First-principles data

| formula | space group | case | experiment | theory | result |
|---|---|---|---|---|---|
| cubic Al1 Pd3 | Pm-3m | - | - | PBEsol | density of states within about 0.2 eV of the Fermi level 0.809 states/eV per atom; mean Fermi velocity 3.511 10⁵ m/s |
| monoclinic Hf1 N2 O1 Si1 | Cm | - | - | MACE-MPA-0 (machine-learned potential) | lowest optical phonon at the zone centre (negative if imaginary) 114.5 cm⁻¹ |
| Hg4S3Te | I-42m | -1.2% biaxial strain in the (001) plane | - | PBE | energy relative to the unstrained cell 0.889 meV/atom; mean in-plane stress, positive in tension -0.424 GPa |
| orthorhombic Ge3 Si5 | Cmm2 | under uniaxial strain of -0.8% in the [010] direction | - | PBE0@PBE | computed band gap 1.5 eV |
| tetragonal Ba1 Co2 La1 O6 | P4/mmm | +2% biaxial strain parallel to (001) | unstrained Ba1 Co2 La1 O6 (P4/mmm): a = 3.9, c = 7.716 Å (X-ray powder diffraction) | PBEsol | lattice constant a 3.927 Å; lattice constant c 7.431 Å; density 7.102 g/cm³; mean distance to the nearest neighbour 2.068 Å; shortest distance from Ba to its first shell of neighbours 2.777 Å; longest distance from Ba to its first shell of neighbours 2.805 Å |
| Li2NbOsS6 | R3 | - | - | LDA | volume 17 Å³ per atom |
| trigonal Al1 Ga1 N2 | P3m1 | - | - | r²SCAN | energy relative to the Pmn21 structure 2.56 meV/atom |
| Al1 In1 O3 | - | atomically thin sheet, in the GaAlO3 lattice | - | PBEsol | mean distance to the nearest neighbour 1.941 Å; height between the outermost atoms 4.961 Å; mean distance from the In site to its 4 nearest neighbours 2.017 Å |